First-principles data

compound	space group	case	method	remark	result	experiment
GeSb2Te4	-	freestanding sheet	r²SCAN	-	length of lattice vector a 4.244 Å; separation of the outermost nuclei along the surface normal 11.12 Å	-
zinc-blende GaN	F-43m	Ge substituting for Ga, 1 in 16	SCAN	doubtful: it includes the strain energy of another functional's geometry	substitutional energy 2.32 eV	-
SrHfCO	R3m	(11-20) surface, 3.4 Å film	HSE06@PBE	-	ionization energy 3.29 eV	-
V2RuCoSi2(100)	Pmn21, No. 31	film 7.4 angstroms in thickness	BLYP	doubtful: it includes the strain energy of another functional's geometry	surface formation energy 1.82 J m-2	-
FeTi2S2Se2(001)	C2/m, No. 12	film 5.2 angstroms in thickness	MACE-MPA-0 (machine-learned potential)	-	surface formation energy 0.98 J m-2	-
CaCdS2O8	Amm2, No. 38	-	HSE06@PBE	-	calculated VBM–CBM gap 5.52 eV	-
AuCu	P-6m2, No. 187	-	PBE	-	length of lattice vector a 2.859 Å; unit-cell parameter c 4.334 Å; crystallographic density Dx 14.10 g/cc; mean nearest-neighbor separation 2.724 Å; shortest nearest-neighbor distance 2.724 Å	AuCu (tetra-auricupride, P4/mmm): density = 15.03 g/cm³
WSiC2	P3m1, No. 156	Ga_Si (site 2 of 2), sublattice concentration 1/8	PBE	-	substitutional energy 1.47 eV	-
MgLiN	Imm2, No. 44	F_i (q = 0), (110) biaxial strain ε = -2.4%, 24-atom cell, relative to the pure elements	SevenNet-l3i5 (machine-learned potential)	-	defect formation enthalpy ΔHf -1.87 eV	-
SbSeI	Pnma, No. 62	Te_I, sublattice concentration 1/8	PBE+D3(BJ)	-	M_tot per cell 1 Bohr magnetons; maximum site-projected spin moment 0.310 Bohr magnetons	-
ordered Hf0.5Zr0.5O2(010)	Pmmn, No. 59	film 7.2 angstroms in thickness	HSE06@PBE	-	calculated lowest direct band-gap energy E_dir 5.531 eV	-
SnSb2Te4	C2/m, No. 12	-	r²SCAN	doubtful: the cells may differ in a second way, such as a distortion that only some of them made, so their differences needn't come from the stated change	volume 31.9 Å³ per atom	SnSb2Te4 (R-3m): volume = 31.94 Å³/atom (diffraction)
Nb	-	B_i (q = 0), 32-atom simulation cell	PBE	-	DOS within ~0.4 eV of EF 1.193 states/eV per atom	-
Cd4Zn2Te3S3	C2, No. 5	-	WC	doubtful: it includes the strain energy of another functional's geometry	Cd2ZnTe3–Cd2ZnS3 mixing energy (C2 endmembers as reference) 43.38 meV/atom	-
TiGeO4	Cmmm	(010) surface, 16.3 Å film	PBE	-	mean nearest-neighbor separation 1.897 Å; distance between the top and bottom atomic planes of the slab 15.63 Å; shortest nearest-neighbor distance 1.819 Å	-
Al2InNP2	Pm, No. 6	-	TPSS	doubtful: it includes the strain energy of another functional's geometry	In3NP2–Al3NP2 mixing energy (Pm endmembers as reference) 22.89 meV/atom	-